Simulation summary

## tetragonal MgLi2SiTe4 in I-42m
PBE0 results
theoretical direct band gap: 2.986 eV

## BaCuPS4 in I-4, +3% biaxial strain in the (001) plane
DFT (r2SCAN) results
theoretical direct band gap: 2.407 eV

## HfFeRhAl in F-43m
SCAN results
theoretical direct band gap: 0.456 eV

## monoclinic SrSe4 in C2/c
hybrid DFT (HSE06) results
theoretical direct band gap: 1.155 eV

## cubic Mg6GeO8 in Fm-3m, (001) biaxial strain, ε = -0.8%
mTASK results
theoretical direct band gap: 7.014 eV

## triclinic Pd2Si5GeP4 in P1, ε_[010] = -4.5%, uniaxial
WC results
remark: doubtful: the gap is so narrow that the bands may be crossed or inverted
theoretical direct band gap: 0.887 eV

## Mg2BeZn2Te5 in I-4m2, -2.4% uniaxial strain along [110]
hybrid DFT (HSE06) results
remark: doubtful: the cell may not be fully relaxed
theoretical direct band gap: 2.720 eV
elastic strain energy: 2.094 meV atom⁻¹
uniaxial stress (tension positive): -1.015 GPa

## MgLa2SiO6 in R-3
DFT (r2SCAN) results
theoretical direct band gap: 4.660 eV

## trigonal La3Y2LuO9 in P3m1, (10-10) biaxial strain, ε_∥ = -2.25%, ε_⊥ = 0
DFT (r2SCAN) results
theoretical direct band gap: 3.933 eV

## indium(III) nitride, under +4.5% shear between [11-20] and [1-100]
hybrid DFT (HSE06) results
theoretical direct band gap: 0.631 eV
elastic strain energy: 6.070 meV atom⁻¹
shear component of the stress tensor: 2.856 GPa
expt.: unstrained InN (P63mc): band gap = 0.7 eV (approximate)

## Ge2SnSiO8 in Pmmm, +2% uniaxial strain along [001], other dimensions held
GW (G0W0 from PBEsol) results
theoretical direct band gap: 3.501 eV

## orthorhombic cadmium diphosphide in Pna21, (100) biaxial strain, ε = -1%
DFT (PBEsol) results
theoretical direct band gap: 1.777 eV
expt.: unstrained CdP2 (P43212): band gap = 2.02 eV (single crystal, 293 K)

## Ga2SeTe2 in Imm2, +2.25% uniaxial strain along [100], other dimensions held
M06 results
theoretical direct band gap: 2.430 eV
expt.: unstrained Ga2SeTe2 (defect zincblende with ordered vacancy planes, F-43m): band gap = 1.22 eV (optical transmission and reflectance)

## monoclinic Bi3SbSe2Te4 in Pm
r²SCAN50 results
theoretical direct band gap: 2.186 eV

## Pb3SeTe2 in P-3m1
evGW0@r²SCAN results
theoretical direct band gap: 1.076 eV

## spinel titanium(IV) sulfide
LAK results
remark: doubtful: the gap is so narrow that the bands may be crossed or inverted
theoretical direct band gap: 0.029 eV

## tetragonal AgAlZrSe4 in I-4
DFT (PBEsol) results
theoretical direct band gap: 1.797 eV

## Ca2ScTaO6 in Fm-3m, on the lattice of Ca2ScBiO6
hybrid DFT (HSE06) results
remark: doubtful: two programs disagree under PBEsol
theoretical direct band gap: 4.659 eV

## orthorhombic Mg2AsN3 in Cmc21
hybrid DFT (HSE06) results
theoretical direct band gap: 4.280 eV
median optical excitation energy: 9.714 eV

## hexagonal Pb8SSe7 in P-6m2
SCAN0 results
theoretical direct band gap: 2.469 eV

## AgAuSnO2 in C2/c, on the lattice of AgAuPbO2
hybrid DFT (HSE06) results
theoretical direct band gap: 2.304 eV

## tetragonal MoOBr4 in I4
hybrid DFT (HSE06) results
theoretical direct band gap: 1.231 eV

## Ba2Bi2O5 in Ima2
mTASK results
theoretical direct band gap: 2.477 eV

## rhombohedral AlB4P3As2 in R3m
DFT (PBEsol) results
theoretical direct band gap: 1.549 eV